Simulation summary

| Formula | Space group | System | Theory | Remark | Result | experiment |
|---|---|---|---|---|---|---|
| BeTeO4 | I-4 | - | MACE-MPA-0 (machine-learned potential) | without LO-TO splitting | highest optical phonon frequency at Γ 789 cm^-1 | - |
| half-Heusler TiPtGe | F-43m | - | DFT-PBE | without LO-TO splitting | highest optical phonon frequency at Γ 236 cm^-1 | - |
| SrPbTi₂O₆ | I4mm, no. 107 | - | MACE-MPA-0 (machine-learned potential) | without LO-TO splitting | highest optical phonon frequency at Γ 793 cm^-1 | - |
| Y7GaN8 | P-6m2 | - | PET-OMAD-S (machine-learned potential) | - | bulk modulus K 133 GPa | - |
| Heusler AuAgZn₂ | - | (001) in-plane biaxial strain of +0.8% | DFT-PBE | - | mean atomic volume 16.1 A^3/atom | unstrained AuAgZn2 (Fm-3m): volume 15.60 Å³/atom (diffraction) |
| TiSiO₄ | Cmmm, no. 65 | (001) in-plane biaxial strain of -1.5% | B3LYP | - | calculated E_g 3.04 eV | - |
| InSc₃O₆ | Cm, no. 8 | - | DFT-PBE | - | mean atomic volume 12.7 A^3/atom | - |
| rutile (TiO₂) | - | uniaxial [001] strain of +2%, laterally clamped | DFT-PBEsol | - | mean NN distance 1.963 Å; shortest O–neighbor distance in the first coordination shell 1.963 Å; longest O–neighbour distance in the first coordination sphere 1.982 Å | - |
| BaSrBi | I4/mmm, no. 139 | (001) in-plane biaxial strain of -2% | DFT-PBEsol | - | out-of-plane strain normal to (001) 0.976 % | - |
| Ba2InNbO6 | Amm2 | - | SevenNet-0 (machine-learned potential) | - | mean atomic volume 15.3 A^3/atom | - |
| Ni2AgIn | P-6m2 | +3% biaxial strain in the (0001) plane | DFT (LDA) | - | near-Fermi-level density of states (DOS, window half-width ≈ 0.4 eV) 0.735 states/eV per atom | - |
| BaCoSO | Cmcm | - | RPBE | doubtful: it includes the strain energy of another functional's geometry | E_form -1.33 eV per atom | - |